| crystal | symmetry | functional | result | expt. |
|---|---|---|---|---|
| Y3GaO6 | Cmc21 | r²SCAN | volumetric mass density 5.42 g/cm³; signed distance to the hull of all other phases (positive above) 1 meV atom⁻¹; energy of cohesion 6.67 eV per atom | - |
| Ni6SbTe2 | No. 107 | GGA-PBEsol | ω_log 14.3 meV; product λ⟨ω²⟩ of EPC constant and mean square phonon frequency 78 meV² | - |
| Ba2Cd3MnSb4 | No. 156 | r2SCAN+rVV10, averaged at 300 K | mean hole effective mass mh* 0.28 mₑ | - |
| Au3K2Sb3Sr | No. 193 | r2SCAN+rVV10 | net spin moment 0.0 μB per atom | - |
| BFO3Pb2 | No. 176 | r²SCAN | V/N 16 Å3/atom | volume 15.75 Å³/atom (296 K, diffraction) |
| Au3BaCa2Pt | No. 44 | GGA-PBEsol | ω_log 7.2 meV; product λ⟨ω²⟩ of EPC constant and mean square phonon frequency 32 meV² | - |
| CFKO3Pb | No. 187 | r²SCAN | net spin moment 0.0 μB per atom | - |
| double perovskite BiBr6Cs2Cu | - | r2SCAN+rVV10 | largest principal effective mass of holes 0.48 mₑ; energy separation to the next band at the valence band maximum 0.36 eV; minimum energy separation to the next conduction band for states near the CBM 2.14 eV; minimum VB1–VB2 splitting over states near the VBM 0.27 eV; largest effective mass of either carrier type along any direction 0.48 mₑ; larger of the electron and hole density-of-states effective masses 1.35 mₑ | - |
| AlB2 | P6/mmm | GGA-PBEsol | V/N 8 Å3/atom | - |
| Cs2H6NiTi | No. 123 | r2SCAN+rVV10 | volumetric mass density 4.70 g/cm³; signed distance to the hull of all other phases (positive above) 290 meV atom⁻¹; energy of cohesion 2.62 eV per atom; electronic density of states at the Fermi level N(EF) 0.18 per eV per atom | - |
| AlMo2Nb | No. 131 | r2SCAN+rVV10 | volumetric mass density 8.22 g/cm³; signed distance to the hull of all other phases (positive above) 13 meV atom⁻¹; energy of cohesion 5.88 eV per atom; electronic density of states at the Fermi level N(EF) 0.53 per eV per atom | - |
| H8Nb3Sc | No. 221 | GGA-PBEsol | electrical resistivity at 300 K 29 micro-ohm cm | - |
| ThCr2Si2-type Ir2LaSi2 | - | GGA-PBEsol | minimum eigenvalue of the electron-phonon resistivity tensor ρe-ph at 300 K 12.94 micro-ohm cm; ρ_max/ρ_min over crystal directions 2.59; Ziman resistivity ρe-ph at T = 77 K 3.16 micro-ohm cm; phonon-limited (1/ρ)(dρ/dT) at T = 300 K 0.38 % per K; Drude scattering time τ at 300 K 13.9 fs; unscreened plasma energy ħω_p calculated with the PBEsol functional 4.01 eV | - |
| tin thiohypodiphosphate | No. 148 | optB86b-vdW | V/N 24 Å3/atom | Sn2P2S6 (P21/c): volume 22.66 Å³/atom (diffraction) |
| Ag2ClI | No. 156 | r2SCAN+rVV10 | net spin moment 0.0 μB per atom | - |
| LiCN2H | R3 | r²SCAN | volumetric mass density 1.68 g/cm³; signed distance to the hull of all other phases (positive above) 45 meV atom⁻¹; energy of cohesion 4.66 eV per atom | - |
| PaRu | Cmcm | GGA-PBEsol | thermal pressure coefficient at 300 K (PBEsol) 3.78 MPa/K; magnitude of the PBEsol mean coefficient of linear thermal expansion αL at 300 K 8.0 10⁻⁶/K | - |
| zircon-type lutetium phosphate | - | GGA-PBEsol | thermal pressure coefficient at 300 K (PBEsol) 1.91 MPa/K | - |
| monoclinic potassium hexachlorotellurate | - | r2SCAN+rVV10 | volumetric mass density 2.72 g/cm³; signed distance to the hull of all other phases (positive above) -60 meV atom⁻¹; energy of cohesion 2.88 eV per atom | K2TeCl6 (phase not stated): density 2.645 g/cm³ |
| silver orthovanadate | No. 218 | r²SCAN | ΔHf -1.2 eV per atom | - |
| ClPbSTl | No. 36 | r²SCAN | high-frequency dielectric constant 7.29; frequency of the softest optical mode at the Brillouin-zone center 19 cm⁻¹; frequency of the highest optical mode at the Γ point (LO–TO splitting included) 242 cm⁻¹; average polar-mode frequency ⟨ω⟩ 46 cm⁻¹ | - |
| KPdH2 | P4/mmm | r²SCAN | V/N 14 Å3/atom | - |
| CuLi4N2Na | No. 44 | r²SCAN | ΔHf -0.3 eV per atom | - |
| GeSe4SnSr | No. 40 | r2SCAN+rVV10 | ΔHf -1.0 eV per atom | - |